Si3GeSn2(100) [Imm2], 8.2 Å slab, dangling bonds saturated with H | GGA-PBE | E_vac − E_VBM 4.4 eV
Sb2Se3 [Pnma], two-dimensional crystal, layer count 1 | PBE+rVV10L | E_vac − E_VBM 5.2 eV [experiment: Sb2Se3 (orthorhombic, Pbnm setting, Pnma): ionisation energy 5.13 eV ((100) face, XPS valence band edge and secondary electron cut-off)]
Ga2SeS [P-3m1], two-dimensional crystal, layer count 1 | HSE06@PBE (remark: doubtful) | E_vac − E_VBM 6.4 eV
SbAsP2 [P1], two-dimensional crystal, thickness of 2 layers | DFT-LDA (remark: doubtful) | E_vac − E_VBM 4.0 eV
SrCaTi2O6(100) [I-42m], 10.9 Å thick film | GGA-PBE | E_vac − E_VBM 6.2 eV
InAlS3 [R3c], (11-20) surface, 6.4 Å film | GGA-PBEsol | E_vac − E_VBM 6.1 eV
α-GeTe [R3m], (11-20) surface, 10.4 Å film | HSE06@PBE | E_vac − E_VBM 4.8 eV
HfZrTiSnS8, two-dimensional crystal | GGA-PBE | E_vac − E_VBM 6.4 eV
Li2CN2 [I4/mmm], (100) surface, 5.6 Å film | GGA-PBE | E_vac − E_VBM 4.9 eV
Al5AsSb4 [R3m], (11-20) surface, 4.3 Å film | GGA-PBEsol | E_vac − E_VBM 5.2 eV
WAsBr, phosphorus-on-arsenic substitution (P_As) in a sheet, biaxially strained in plane by +2%, doped at 1 in 12 | vdW-DF-cx (remark: doubtful) | E_vac − E_VBM 6.0 eV
ZnGa2S4(101) [I-42m], 4.7 Å thick film | HSE06@PBE | E_vac − E_VBM 7.1 eV